r²SCAN run on BiAgLi2 (space group Cmcm, No. 63) (remark: doubtful) finished: softest optical mode frequency at q = 0 (negative if unstable) = 19.55 cm^-1
HSEsol run on AlIn2N3 (space group C2/m, No. 12) finished: calculated direct gap Eg,dir = 2.256 eV
PBE+D3(BJ) run on TaIrTe4 (space group Pmn21), +2% biaxial strain in the (001) plane finished: strain energy per atom = 6.544 meV/atom, mean in-plane stress (negative in compression) = 2.160 GPa
PET-MAD-S 1.6 (machine-learned potential) run on Nb3TaAs2P2 (space group Pmm2, No. 25), under biaxial strain of -3.6% in the (001) plane finished: average volume per atom = 16.1 Å3/atom
PBEsol run on ZrSr4O6 (space group R-3c, No. 167) (remark: doubtful) finished: me* = 1.49 m0
PBE run on Pd4Se3S5 (space group R3) finished: average volume per atom = 18.9 Å3/atom
PBEsol0 run on Fe2SrP4O14 (space group P-1, No. 2), magnetic ordering: ferromagnetic finished: magnetic moment per atom = 0.48 Bohr magnetons per atom
PBEsol run on WNb2Ta2C5 (space group R-3m, No. 166), +2% biaxial strain in (0001), no Poisson relaxation (remark: doubtful: the k-mesh, or the interpolation on it, may be too coarse) finished: average DOS within approximately ±0.2 eV of the Fermi level = 0.389 states/eV per atom
PBE+D3(BJ) run on ReMo2ZrS8 (space group P3m1, No. 156), under biaxial strain of +2.4% in the (0001) plane finished: average volume per atom = 19.0 Å3/atom
r²SCAN run on bracewellite (HCrO2) finished: magnetic moment per atom = 0.75 Bohr magnetons per atom
HSE06@PBE run on W2SSe2Te (space group Cm, No. 8), +1.2% shear deformation between [001] and [010] finished: calculated direct gap Eg,dir = 1.639 eV
LDA run on Ru3W3P2 (space group Pm, No. 6) finished: average DOS within approximately ±0.2 eV of the Fermi level = 0.701 states/eV per atom
r²SCAN run on Ge4SSe3 (space group Pmm2) finished: calculated electronic band gap = 0.60 eV [lab value: GeS0.25Se0.75 (alloy, Pnma): band gap 1.27 eV (nanostructure, diffuse reflectance)]
HSE06 run on BaSe3 (space group P-421m), +1.5% uniaxial strain along [100] finished: calculated electronic band gap = 1.71 eV [lab value: unstrained BaSe3 (P-421m): band gap 1.6 eV (powder, optical absorption edge)]
PBE run on Ti3PbSr2O9 (space group P4/mmm, No. 123), under biaxial strain of +1% in the (001) plane (remark: doubtful: the result may have an error that comes from the set-up or the analysis) finished: hole effective mass (harmonic mean over directions) = 1.451 m0
PBE run on EuBaSi4 (space group P-3m1, No. 164) finished: single-crystal elastic constant C13 = 33.97 GPa, single-crystal elastic constant C33 = 62.78 GPa, single-crystal elastic constant C44 = 52.31 GPa, maximum local spin moment = 6.669 Bohr magnetons
WC run on Na2SiO3 (space group Cmc21), +1% biaxial strain in the (010) plane finished: strain energy per atom = 0.869 meV/atom, mean in-plane stress (negative in compression) = 1.060 GPa
PBE run on grattarolaite (Fe3PO7) (space group R3m, No. 160), under biaxial strain of -1.2% in the (0001) plane (remark: not the ground state) finished: average volume per atom = 12.2 Å3/atom [lab value: unstrained Fe3PO7 (R3m): volume 11.54 Å³/atom (diffraction)]
PBE run on anatase (titanium dioxide), under biaxial strain of +1.6% in the (100) plane finished: hole effective mass (harmonic mean over directions) = 1.526 m0, strain energy per atom = 4.352 meV/atom, mean in-plane stress (negative in compression) = 3.841 GPa [lab value: unstrained TiO2 (anatase, I41/amd): hole mass 0.8 m_e]
GLLB-SC run on PbMgCl2Br2 (space group Cm, No. 8) finished: me* = 1.22 m0
PBEsol run on Ti3SrO6 (space group R32, No. 155) finished: unit-cell parameter a = 5.374 Å, c-axis lattice parameter = 13.36 Å, ρ_calc = 4.879 g cm⁻³, average nearest-neighbour interatomic distance = 1.987 Å
r²SCAN run on Hf2SrBaO6 (space group Imm2, No. 44), +1.12% shear deformation between [100] and [010] finished: strain energy per atom = 0.388 meV/atom, shear stress τ = 1.044 GPa
PBE run on SrAu2 (space group P6/mmm), -1.5% biaxial strain in the (0001) plane, other dimensions held finished: average DOS within approximately ±0.2 eV of the Fermi level = 0.328 states/eV per atom, avg. Fermi velocity vF = 8.011 10⁵ m/s, strain energy per atom = 7.089 meV/atom, mean in-plane stress (negative in compression) = -2.907 GPa
HSE06 run on Ge2SbInTe5 (space group P3m1), on the lattice of Ge2SbGaTe5 finished: calculated direct gap Eg,dir = 0.893 eV
GW (G0W0@PBE) run on STO (space group Amm2, No. 38), at the lattice parameters of BaTiO3 finished: calculated direct gap Eg,dir = 4.763 eV [lab value: unstrained SrTiO3 (cubic perovskite, Pm-3m): smallest direct gap 3.77 eV (single crystal, 300 K, spectroscopic ellipsometry)]
PBEsol run on TiCrP (space group P-62m) finished: average volume per atom = 12.4 Å3/atom [lab value: volume 12.96 Å³/atom (diffraction)]
PBE run on NbSrO3 (space group Imma, No. 74) (remark: doubtful: it includes the strain energy of another functional's geometry) finished: E − E(Pm-3m) = -3.14 meV/atom
PBEsol run on TiMoCo4 (space group Pmma) finished: ρ_calc = 9.010 g cm⁻³, average nearest-neighbour interatomic distance = 2.422 Å, unit-cell parameter a = 4.624 Å, lattice constant b = 4.628 Å, c-axis lattice parameter = 6.537 Å, Mo-site bond length averaged over the 16 nearest neighbours = 2.733 Å
r²SCAN run on RuSc2LaO6 (space group R3, No. 146), +6.75% shear deformation between [0001] and [1-100] finished: magnetic moment per atom = 0.10 Bohr magnetons per atom
PBEsol run on PbZrO2Se (space group P4/mmm) finished: ΔHf = -1.87 eV atom⁻¹
r²SCAN run on RuNiSr3O6 (space group R-3c, No. 167) finished: maximum local spin moment = 1.560 Bohr magnetons
SCAN run on PtRu (space group P-6m2, No. 187), pressure: 2 GPa finished: average DOS within approximately ±0.2 eV of the Fermi level = 1.307 states/eV per atom, avg. Fermi velocity vF = 3.747 10⁵ m/s